## tetragonal ThOTe (P4/nmm)
BLYP results
remark: it relaxed far from the starting structure
V/N: 42.0 Å³ per atom
measured: volume = 21.27 Å³/atom (100 K, diffraction)

## orthorhombic CsCu₂I₃ (Cmcm)
vdW-DF-cx results
V/N: 33.5 Å³ per atom
measured: volume = 35.30 Å³/atom (diffraction)

## monoclinic LaVI₅O₁₆ (P2₁/c)
r²SCAN0 results
V/N: 15.3 Å³ per atom
measured: volume = 15.52 Å³/atom (293 K, diffraction)

## sulvanite-type Cu₃NbSe₄
LDA results
V/N: 20.9 Å³ per atom

## C15 ZrFe₂ (Fd3̄m)
revPBE+D3 results
V/N: 13.9 Å³ per atom
measured: volume = 14.83 Å³/atom (diffraction)

## pyrite FeS2 (Pa-3)
B3LYP results
V/N: 14.2 Å³ per atom
measured: volume = 13.24 Å³/atom (diffraction)

## Cs2CuCl4 (Pnma)
PBE+D3 results
V/N: 32.7 Å³ per atom
measured: volume = 32.86 Å³/atom (diffraction)

## cyanospinel K₂Cd(CN)₄
r²SCAN results
V/N: 24.2 Å³ per atom
measured: volume = 24.06 Å³/atom (diffraction)

## monoclinic Cu₂GeS₃
revPBE+D3 results
V/N: 17.8 Å³ per atom

## rock-salt TmAs (Fm3̄m)
GGA-PBE results
V/N: 23.6 Å³ per atom
measured: volume = 23.28 Å³/atom (diffraction)

## tetragonal Sc₂Co (I4/mcm)
r²SCAN0 results
V/N: 20.5 Å³ per atom
measured: volume = 19.04 Å³/atom (diffraction)

## FeSO4 (Pnma)
r²SCAN+D4 results
V/N: 11.7 Å³ per atom
measured: volume = 11.81 Å³/atom (293 K, diffraction)

## orthorhombic KTiO(AsO₄) (Pna2₁)
HSE06+D3 results
V/N: 14.1 Å³ per atom
measured: volume = 14.43 Å³/atom (293 K, diffraction)

## L21 Ni₂MnSn
r²SCAN results
V/N: 13.6 Å³ per atom
measured: volume = 13.85 Å³/atom (diffraction)

## ferroelectric Sn₂P₂S₆
AM05 results
V/N: 23.7 Å³ per atom
measured: volume = 22.86 Å³/atom (diffraction)

## tetragonal Na₃SbS₄
PBE0 results
V/N: 23.6 Å³ per atom
measured: volume = 23.39 Å³/atom (diffraction)

## alpha-As2Te3 (C2/m)
revTPSS results
V/N: 28.6 Å³ per atom
measured: volume = 28.35 Å³/atom (300 K, diffraction)

## tetragonal Co₂B (I4/mcm)
r²SCAN results
V/N: 8.6 Å³ per atom
measured: volume = 8.85 Å³/atom (diffraction)

## α-Ta₂C
PET-OMat (a learned potential that was trained on PBE), at its own relaxed structure and not DFT's results
V/N: 13.9 Å³ per atom
measured: volume = 13.77 Å³/atom (293 K, diffraction)

## A15 Ti₃Au
rev-vdW-DF2 results
V/N: 16.3 Å³ per atom
measured: volume = 16.54 Å³/atom (diffraction)

## cubic CdIn₂S₄
rVV10 results
V/N: 24.1 Å³ per atom
measured: volume = 22.48 Å³/atom (diffraction)

## CsCl-type LaMg
HSE results
V/N: 31.5 Å³ per atom
measured: volume = 31.29 Å³/atom (diffraction)

## spinel Na₂WO₄
BEEF-vdW results
V/N: 14.2 Å³ per atom
measured: volume = 13.59 Å³/atom (298 K, diffraction)

## orthorhombic BaV₂O₆·H₂O (P2₁2₁2₁)
LDA results
V/N: 12.6 Å³ per atom

## monoclinic CaB₃O₃(OH)₅·4H₂O (P2₁/c)
r²SCAN+D3 results
V/N: 8.1 Å³ per atom

## CdI2-type TiCl2 (P-3m1)
optB86b-vdW results
V/N: 19.6 Å³ per atom

## B2 TmZn
r²SCAN, at 300 K with vibrations results
V/N: 21.4 Å³ per atom
measured: volume = 21.70 Å³/atom (diffraction)

## ferroelectric LiTaO₃ (R3c)
r²SCAN results
V/N: 10.5 Å³ per atom
measured: volume = 10.57 Å³/atom (293 K, diffraction)

## sillenite-type Bi₁₂GeO₂₀
SCAN results
V/N: 15.9 Å³ per atom
measured: volume = 15.82 Å³/atom (diffraction)

## orthorhombic Tl₃PS₄ (Pnma)
revTPSS results
V/N: 27.0 Å³ per atom
measured: volume = 26.53 Å³/atom (diffraction)

## MoPt (Pmma)
PET-OMat (a learned potential that was trained on PBE), at its own relaxed structure and not DFT's results
V/N: 15.4 Å³ per atom

## brunogeierite (Fe₂GeO₄)
rev-vdW-DF2 results
V/N: 10.6 Å³ per atom
measured: volume = 10.63 Å³/atom (diffraction)